First-principles data

Compound & Space group & System & Method & Remark & Result & measured \\
\hline
AsScZr & No. 139 & - & r2SCAN & - & heat of formation -1.05 eV per atom & - \\
AuNaS2 & No. 47 & - & HSE06 & - & calculated bandgap 0.70 eV & - \\
Zn2P2S6 & C2/m & - & r2SCAN+rVV10 & - & mean atomic volume 19.8 Å³ per atom & - \\
RbSeBr3 & P21/m & - & r2SCAN+rVV10 & - & heat of formation -0.86 eV per atom & - \\
FeO2Zn & No. 12 & - & r2SCAN+U & - & net magnetization 0.00 Bohr magnetons per atom & - \\
CoNi3N & Pm-3m & - & r2SCAN & - & net magnetization 0.63 Bohr magnetons per atom & - \\
CoNbTe2 & No. 53 & - & r2SCAN & - & density 7.10 g/cc; signed distance to the hull of all other phases (positive above) 89 meV atom⁻¹; energy of cohesion 4.30 eV per atom; density of states at the Fermi level 0.51 per eV per atom & - \\
RbCuTe & P63/mmc & - & r2SCAN+rVV10 & - & density 5.07 g/cc; signed distance to the hull of all other phases (positive above) 11 meV atom⁻¹; energy of cohesion 3.17 eV per atom & - \\
zinc-blende indium antimonide & No. 216 & - & r2SCAN+rVV10 & - & bulk modulus K 46 GPa & bulk modulus = 47 GPa (zincblende) \\
O12Tl6U & No. 148 & - & PBEsol & - & calculated direct gap Eg^dir 0.49 eV & - \\
BaTaIr5B2 & P4/mmm & - & PBE & - & density 14.34 g/cc; energy of cohesion 7.02 eV per atom; density of states at the Fermi level 0.20 per eV per atom & - \\
K6Sb7As7 & P3 & - & PBE & - & mean atomic volume 41.7 Å³ per atom & - \\
manganese bromide & No. 166 & - & r2SCAN+U+rVV10 & - & mean atomic volume 26.9 Å³ per atom & - \\
Mg3PdSb4Y2 & No. 164 & - & r2SCAN+rVV10 & - & density 5.14 g/cc; signed distance to the hull of all other phases (positive above) 82 meV atom⁻¹; energy of cohesion 3.80 eV per atom & - \\
F4LiMo & No. 65 & - & r2SCAN & - & net magnetization 0.00 Bohr magnetons per atom & - \\
Tl2MnF5·H2O & No. 63 & - & r2SCAN+U+rVV10 & - & largest local moment 3.28 μ_B; magnetization 0.00 T; FM stabilisation energy against the most favourable competing order -40 meV per magnetic atom & - \\
PrFe2Si2 & I4/mmm & no spin & r2SCAN & 4f levels left out & calculated bandgap 0.00 eV & - \\
Li6NbPS8 & F-43m & - & G0W0 from r2SCAN & - & calculated Eg,dir − Eg (G0W0, no excitonic effects) 0.00 eV & - \\
Br3LiNa2 & No. 36 & - & PBE & - & heat of formation -1.56 eV per atom & - \\
F6Pb2Sr & No. 189 & - & HSE06 & - & heat of formation -2.92 eV per atom & - \\
K2Lu5Au3O10 & R-3m & - & r2SCAN+rVV10 & - & heat of formation -2.69 eV per atom & - \\
AgCSm3 & No. 221 & - & r2SCAN & - & density 7.51 g/cc; signed distance to the hull of all other phases (positive above) 135 meV atom⁻¹; density of states at the Fermi level 1.12 per eV per atom & - \\
O4Pr2 & No. 15 & - & r2SCAN & - & heat of formation -2.94 eV per atom & O4Pr2 (Fm-3m): formation enthalpy = -3.313 eV/atom (powder, solution calorimetry) \\
Br3Cl3FeMn2 & No. 31 & - & r2SCAN+U & - & mean atomic volume 24.4 Å³ per atom & - \\
NaPSr & No. 189 & - & r2SCAN & - & density 3.09 g/cc; signed distance to the hull of all other phases (positive above) -81 meV atom⁻¹; energy of cohesion 3.07 eV per atom & - \\
HMoOs & No. 51 & - & r2SCAN & - & density 15.25 g/cc; signed distance to the hull of all other phases (positive above) 28 meV atom⁻¹; energy of cohesion 5.36 eV per atom; density of states at the Fermi level 0.461 per eV per atom & - \\
H8Mg3Y7 & No. 123 & - & r2SCAN & - & net magnetization 0.02 Bohr magnetons per atom & - \\
AlMn3Zn2 & No. 164 & - & r2SCAN & - & largest local moment 3.72 μ_B; magnetization 0.45 T; magnitude of the spin polarisation P at the Fermi energy 8 %; FM stabilisation energy against the most favourable competing order -4 meV per magnetic atom & - \\
CoO8W2Zn & No. 3 & - & r2SCAN+U & - & density 7.82 g/cc; signed distance to the hull of all other phases (positive above) 0 meV atom⁻¹ & - \\
lithium chromium oxide & No. 227 & - & r2SCAN & - & largest local moment 2.38 μ_B; magnetization 0.00 T; FM stabilisation energy against the most favourable competing order -63.4 meV per magnetic atom & LiCrO2 (R-3m): ordered moment = 2.68 μB (for Cr, give or take 0.13) \\
Co6NiRhH2 & Fm-3m & double counting: fixed, kelvin: 600 & PBEsol+DMFT at 600 K with a fixed double counting & - & magnetic-ion character at the poorer band edge in DMFT, set to 0 if gapless or if a wide band determines the gap 0.0 % & - \\
Li2CoSiO4 & P21 & - & r2SCAN+U & - & largest local moment 2.49 μ_B; magnetization 0.00 T; FM stabilisation energy against the most favourable competing order -2 meV per magnetic atom & - \\